Benchmark for Eu3Pd2 (R-3)

### Volume
| source | value | notes |
|---|---|---|
| r²SCAN | 27.62 Å³/atom | calculated |
| lab | 28.34 Å³/atom | diffraction |